Computed values

| Crystal | Space group | Functional | Atomic volume [A^3/atom] | experimental value |
|---|---|---|---|---|
| CdHfF6 | #225 | PET-OMAD-S+D3(BJ) (machine-learned potential) | 18.5 | - |
| In2BiSe4 | #74 | r²SCAN | 29.7 | - |
| Cs3CoH6 | #225 | GGA-PBEsol | 16.8 | - |
| CuAgZnSiS4 | #82 | HSE | 19.6 | - |
| ordered Hg0.6Zn0.4Te | #44 | PET-OMat-S (machine-learned potential) | 33.8 | - |
| CrAu4 | I4/m | GGA-PBEsol | 16.4 | - |
| B5P2AsSb2 | #5 | GGA-PBEsol | 14.2 | - |
| In4Al4N2AsP5 | #44 | PET-MAD-S 1.6 (machine-learned potential) | 20.4 | - |
| Sc2Ag3 | #139 | SG4 | 18.7 | - |
| Rb2KP | #63 | r²SCAN | 38.4 | - |
| BaAu2SnSe4 | #23 | GGA-PBEsol | 28.1 | - |
| Ir5Au | #10 | GGA-PBEsol | 14.5 | - |
| Fe2NiGa | #139 | PET-OMat-S (machine-learned potential) | 11.9 | Fe2NiGa (Fm-3m): volume 12.07 Å³/atom (diffraction) |
| LaCuGa3 | I4mm | DFT-LDA | 18.2 | volume 19.17 Å³/atom (293 K, diffraction) |
| MnCoAl | #129 | N12 | 11.2 | - |
| Pd4AgAu2 | #15 | r²SCAN | 16.0 | - |